DFT (r2SCAN) predicts that monoclinic Ti12Os18Ge6H [C2/m, #12] (spin-paired calculation) has a volume per atom of 14.0 Å3/atom.
r2SCAN+rVV10 predicts that rhombohedral Tl3Nb2Se4 [R3m, #160] has a volume per atom of 24.1 Å3/atom.
DFT (r2SCAN) gives η2-CuAl [C2/m, #12] a volume per atom of 13.7 Å3/atom. Experiment gives it a volume of 14.03 Å³/atom (diffraction).
r2SCAN+rVV10 predicts that SrSnGe [P3m1] has a volume per atom of 28.8 Å3/atom.
DFT (r2SCAN) gives Ca7Mg2Te4Se5 [Imm2] a volume per atom of 27.6 Å3/atom.
DFT (r2SCAN) predicts that NaBa2Y3Ag3Te9 [Cmcm] has a volume per atom of 32.1 Å3/atom.
r2SCAN+U+rVV10 gives triclinic Fe9Si13O29(OH)9N [P1, #1] a volume per atom of 12.3 Å3/atom.
r2SCAN+rVV10 gives rhombohedral NaSb2Te2 [R-3m, #166] a volume per atom of 30.7 Å3/atom.
DFT (r2SCAN) predicts that V3Ni10Cu5Pb2 [Amm2] has a volume per atom of 13.1 Å3/atom.
r2SCAN+rVV10 gives rhombohedral Ba2Mg8Mn3Rh6Pd6 [R-3m, #166] a volume per atom of 18.1 Å3/atom.
r2SCAN+rVV10 gives tetragonal Rb8Hg2In5VTe16 [P-42m, #111] a volume per atom of 35.5 Å3/atom.
DFT (r2SCAN) gives cubic BaTaO3 [Pn-3, #201] a volume per atom of 15.3 Å3/atom.
DFT (PBEsol) gives tetragonal copper(I) orthovanadate (Cu3VO4) [I-42m, #121] a volume per atom of 11.3 Å3/atom.
DFT (r2SCAN) predicts that tetragonal FeOsSi4 [P4/mmm, #123] (spin-paired calculation) has a volume per atom of 13.5 Å3/atom.
DFT (r2SCAN) predicts that V3Ni10Al [C2/m] has a volume per atom of 11.0 Å3/atom.
hybrid DFT (HSE06) predicts that rhombohedral Y3ScO6 [R-3, #148] has a volume per atom of 14.0 Å3/atom.